Simulation summary

Sn₂TiO₄ [P4₂/mbc, No. 135], Ga substitutional on Ti, 1 out of 4 / PBE / calculated largest spacing between adjacent energy levels near the Fermi level: 1.240 eV / calculated HOMO-LUMO gap: 0.000 eV; vs measured: Sn2TiO4 (P42/mbc): optical gap 1.5 eV (roughly, the onset of the photovoltage, at an unstated temperature, by surface photovoltage spectroscopy, on a powder)
θ-Al2O3 [C2/m], (001) surface, 21.9 Å film / PBEsol / γ_surf: 1.70 J/m2; vs measured: Al2O3 (phase not stated): mean surface energy 0.905 J/m² (polycrystal)